Compound, Symmetry, System, Functional, Remark, Result, lab value
Bi3In3Au, No. 107, -, PET-OMAD-S (machine-learned potential), doubtful: it relaxed to a cell whose proportions differ from the given one's by over 8%; without LO-TO splitting, highest phonon wavenumber at q = 0 (without LO–TO splitting) 115 cm^-1, -
Hg2BaP2, No. 164, cell parameters taken from RaHg2P2, WC, -, density of states within about 0.2 eV of the Fermi energy 0.065 states/eV per atom, -
Pt4ScMgGe2, No. 38, -, r2SCAN, -, formation energy -0.85 eV per atom, -
GaHf4GeB2, No. 187, cell parameters taken from Hf4GaGeC2, WC, -, calculated band gap 0.00 eV, -
CuGe2P3, No. 44, -, PBEsol, -, atomic volume 19.0 Å³ per atom, -
RuNb5, No. 123, -1% equibiaxial strain in (001), r2SCAN, -, atomic volume 17.0 Å³ per atom, -
PtLaGeSi, No. 63, -, PET-OMat-S (machine-learned potential), without LO-TO splitting, highest phonon wavenumber at q = 0 (without LO–TO splitting) 326 cm^-1, -
Ag3P11, No. 8, -, PBE0, -, calculated E_g^dir 2.575 eV, -
AgTi, No. 221, cell parameters taken from TiRu, r2SCAN, -, calculated band gap 0.00 eV, -
IrFe7, No. 139, -, vdW-DF, -, magnetic moment 2.19 Bohr magnetons per atom, -
Mo3WO12, Cm, -, SOGGA11, doubtful, CBM effective mass 0.94 mₑ, -
C16H22Br6F2N2Sn, P-1, -, rVV10, -, atomic volume 12.3 Å³ per atom, "volume 12.91 Å³/atom (296 K, diffraction)"